Simulation summary

γ-tellurium(IV) oxide (uniaxially strained by +2.4% along [100], zero transverse strain) was studied in PBE, where its mean electron effective mass equals 0.75 electron masses.
Sr$_{2}$HfTiO$_{6}$ [#225] was studied in PET-MAD-S 1.6 (machine-learned potential), where its volume equals 12.9 Å³ per atom.
HfSi3C4 [P3m1] was studied in PBE, where its formation energy equals -0.12 eV per atom.
Within rVV10, AlBNSb [#156] (remark: doubtful: it includes the strain energy of another functional's geometry) is found to have a formation energy of 0.29 eV per atom.
Within PBEsol, SnMoS$_{5}$ [#31] is found to have a volume of 27.0 Å³ per atom.
rock-salt titanium(III) nitride (uniaxially strained by +1.5% along [110], zero transverse strain) was studied in PBE, where its calculated band gap equals 0.00 eV. In experiments on unstrained TiN (rock-salt (B1), Fm-3m), the band gap is 0 eV (a metal, no gap).
PtVGeSi [#6] was studied in r2SCAN, where its density of states within about 0.2 eV of the Fermi level equals 0.549 states/eV per atom.
Within PBE, BaPbTi$_{2}$O$_{6}$ [#225] is found to have a calculated smallest direct gap of 1.956 eV.
Within MACE-MPA-0+D3(BJ) (machine-learned potential), ordered K$_{0.5}$Li$_{0.5}$S [#194] is found to have a volume of 22.1 Å³ per atom.
Within MACE-MPA-0 (machine-learned potential), Pb$_{3}$Zr$_{2}$O$_{7}$ [#139] (external pressure of 3 GPa) is found to have a volume of 15.3 Å³ per atom.
Within PBE, TaNbTiN$_{3}$ [#187] (uniaxial [11$\bar{2}$0] strain of -1%) is found to have a volume of 10.3 Å³ per atom.
Within PET-MAD-S 1.6 (machine-learned potential), disilicon dinitride oxide (Si$_{2}$N$_{2}$O) [#36] (uniaxial [100] strain of +2%) is found to have a volume of 12.0 Å³ per atom. In the lab, unstrained Si2N2O (Cmc21) shows a volume of 11.81 Å³/atom (diffraction).
B$_{4}$SbAs$_{3}$ [#215] was studied in PBE+D3, where its volume equals 14.9 Å³ per atom.
Within PBEsol, Tl$_{3}$BiSbCl$_{9}$ [#156] (remark: doubtful: it includes the strain energy of another functional's geometry) is found to have a formation energy of -0.96 eV per atom.
MnP-type palladium monosilicide ((001) biaxial strain, ε = +1.5%) was studied in PBE, where its volume equals 15.3 Å³ per atom. In experiments on unstrained PdSi (Pnma), the volume is 14.65 Å³/atom (diffraction).
Within PBE, Hg2Zn3SeTe4 [Imm2] (-3% biaxial strain in the (001) plane) (remark: doubtful) is found to have an energy relative to the unstrained cell of 9.500 meV/atom.